| Compound | Space group | Case | Theory | Remark | Result | lab value |
|---|---|---|---|---|---|---|
| Si3C | #44 | -1.5% (001) biaxial strain | vdW-DF3-opt2 | - | calculated band gap 0.00 eV | - |
| CaPb2Br2Cl4 | Cm | - | r2SCAN+rVV10 | - | formation energy -1.80 eV/atom | - |
| VAu4 | I4/mmm | - | HSE03 | - | bulk modulus 158 GPa | - |
| SiGe3 | R3m | -1.5% biaxial strain in the (0001) plane | r²SCAN | - | energy relative to the unstrained cell 6.236 meV/atom; mean in-plane stress, positive in tension -3.105 GPa | - |
| Ra4TeSeF4 | Cmmm | - | PET-MAD-S 1.6 (machine-learned potential) | - | transverse speed of sound in a polycrystal 0.983 km/s; elastic Debye temperature 107.4 K | - |
| ScHfZr3 | #8 | +1.6% (001) biaxial strain | r²SCAN | - | lowest optical phonon at the zone centre (negative if imaginary) 84.00 cm⁻¹ | - |
| SrIr3Ga2 | #191 | - | PET-OMat-S (machine-learned potential) | - | bulk modulus 149 GPa | - |
| CmCo2 | #227 | - | optPBE-vdW | not the ground state | formation energy -0.18 eV/atom | - |
| NaCuHgSnSe4 | I-4 | +1.2% biaxial strain in the (110) plane | GGA-PBEsol | - | lowest optical phonon at the zone centre (negative if imaginary) 32.27 cm⁻¹ | - |
| CdPbSb2 | #122 | - | r²SCAN | - | density 6.381 g/cm³; mean distance to the nearest neighbour 2.853 Å; lattice constant a 6.638 Å; lattice constant c 13.30 Å; mean distance from Pb to its 4 nearest neighbours 2.926 Å | - |
| Ba4PI4Br | #12 | +0.8% (100) biaxial strain | r²SCAN | - | longest distance from I to its first shell of neighbours 3.635 Å; strain normal to the (100) plane -0.233 % | - |
| hexagonal WSi2 | P6222 | +1.6% uniaxial strain along [11-20] | r²SCAN | - | volume 13.5 Å³/atom | unstrained WSi2 (I4/mmm): volume 13.48 Å³/atom (diffraction) |
| In3Al2GaP5Bi | Cm | - | PET-OMAD-S+D3(BJ) (machine-learned potential) | - | bulk modulus 68 GPa | - |
| PbGe13 | I-4m2 | - | LDA | - | density of states within about 0.4 eV of the Fermi level 0.080 states/eV per atom | - |
| InAl2PAs2 | Imm2 | at 4 GPa | r²SCAN | - | volume 22.6 Å³/atom | - |
| Ga4NAs2P | #160 | - | GGA-PBEsol | without LO-TO splitting | highest zone-center phonon 568 cm-1 | - |
| InGaAl4N4P2 | Cm | - | SevenNet-l3i5 (machine-learned potential) | - | bulk modulus 98 GPa | - |
| Mn2Fe2PdCo | #10 | - | GGA-PBEsol | doubtful; without LO-TO splitting | highest zone-center phonon 311 cm-1 | - |
| TiMoAl | #194 | - | GGA-PBEsol | - | lowest optical phonon at the zone centre (negative if imaginary) -31.78 cm⁻¹ | - |
| MgTi2W | P4/mmm | - | HISS | - | bulk modulus 109 GPa | - |
| SnPbTi2O6 | #107 | - | r²SCAN | - | density 6.470 g/cm³; mean distance to the nearest neighbour 1.970 Å; lattice constant a 5.416 Å; lattice constant c 9.059 Å; mean distance from Pb to its 8 nearest neighbours 2.651 Å; mean distance from Sn to its 8 nearest neighbours 2.592 Å | - |
| Ir4Sb3AsSe4 | #146 | - | DD-RSH-CAM | - | calculated band gap 1.53 eV | - |
| CoI3 | #148 | pressurized to 4.5 GPa | rVV10 | without LO-TO splitting | highest zone-center phonon 235 cm-1 | - |
| In3GaSe2S2 | #160 | under biaxial strain of +2% in the (0001) plane, other dimensions fixed | PET-OMat-S+D3(BJ) (machine-learned potential) | - | energy relative to the unstrained cell 6.220 meV/atom; mean in-plane stress, positive in tension 1.844 GPa | - |
| GeSc4STe6 | P-3m1 | - | optPBE-vdW | - | volume 28.9 Å³/atom | - |
| La2Rh4Zn5In | #65 | - | r²SCAN | - | volume 18.2 Å³/atom | - |
| Ta4PdPt5 | Amm2 | - | LDA | - | density of states within about 0.4 eV of the Fermi level 0.616 states/eV per atom | - |
| Ni2PdSi2 | #127 | - | SevenNet-0 (machine-learned potential) | - | volume 12.3 Å³/atom | - |
| Al2In3P4Sb | #160 | - | r²SCAN | - | density 4.242 g/cm³; mean distance to the nearest neighbour 2.481 Å; lattice constant a 4.133 Å; lattice constant c 51.14 Å; mean distance from the In site to its first shell of neighbours 2.574 Å | - |
| Be3Cd3S5Se | #156 | - | r²SCAN | - | electron effective mass 0.31 m_e | - |
| In3Al2As2Bi3 | Imm2 | - | GGA-PBEsol | - | bulk modulus 46 GPa | - |
| CsAuMgTe2 | #67 | -3% (010) biaxial strain | GGA-PBEsol | - | volume 33.2 Å³/atom | - |